Calculated properties

| crystal | symmetry | case | method | result | experiment |
|---|---|---|---|---|---|
| SiClF3 (silicon chloride trifluoride) | Cmc21 | - | HSE06 hybrid DFT | calculated E_g (direct) 8.03 eV | - |
| V2F7 | Imma | - | r2SCAN+rVV10 | density 3.22 g/cc; energy relative to competing phases 16 meV atom⁻¹; cohesive energy 4.98 eV/atom | - |
| RuVF8 | P-1 | - | r2SCAN+U | calculated E_g (direct) 1.32 eV | - |
| MnO | F-43m | - | HSE06 hybrid DFT | cell volume per atom 13.1 Å³ per atom | MnO (Fm-3m): volume 10.98 Å³/atom (diffraction) |
| YCo4As3 | P4/mmm | - | DFT (PBE) | net magnetic moment μ 0.07 μB per atom | - |
| FeAsO4 | I-4 | - | r2SCAN+U | cell volume per atom 17.8 Å³ per atom | FeAsO4 (P21/c): volume 12.36 Å³/atom (diffraction) |
| Ba2RuZn3As4 | C2/m | - | r2SCAN meta-GGA | cell volume per atom 22.6 Å³ per atom | - |
| cubic ZnIn2S4 | Fd-3m | - | r2SCAN+rVV10 | calculated energy gap 1.92 eV | band gap 2.0 eV (powder, UV-vis absorption edge) |
| Cs2SnI2Br4 | Imm2 | - | r2SCAN+rVV10 | net magnetic moment μ 0.00 μB per atom | - |
| half-Heusler VCoSb | - | - | DFT (PBE) | cell volume per atom 16.5 Å³ per atom | - |
| VTcCl6 | P312 | transition: Néel | r2SCAN linear response, mean field | molecular-field Néel point from a linear-response calculation 307 K | - |
| KAgTe | P4/nmm | - | r2SCAN+rVV10 | net magnetic moment μ 0.00 μB per atom | - |
| double perovskite Ba2LuSbO6 | - | - | r2SCAN meta-GGA | calculated energy gap 4.40 eV | - |
| PtCrO4 | P21/c | - | a learned potential, on a structure that the potential relaxed and DFT didn't | V_MLIP (MLIP-relaxed geometry, not DFT-relaxed) 10.74 Å³ per atom; formation energy from a machine-learning potential on its own relaxed structure without DFT relaxation -1.240 eV/atom; MLP-predicted formation energy with respect to competing phases for a structure relaxed by the MLP only, without DFT 63 meV atom⁻¹ | - |
| Gd2Ir5Be2Sn | P4/mbm | - | PBEsol, quasi-harmonic to first order | direction-averaged linear CTE at 300 K from PBEsol 9.1 10⁻⁶/K; DFT-PBEsol average linear TEC in the range 300–1000 K 9.8 10⁻⁶/K; average Grüneisen parameter at 300 K (PBEsol) 2.06 | - |
| SrCd(SeO4)2 | P321 | - | r2SCAN meta-GGA | cell volume per atom 15.8 Å³ per atom | - |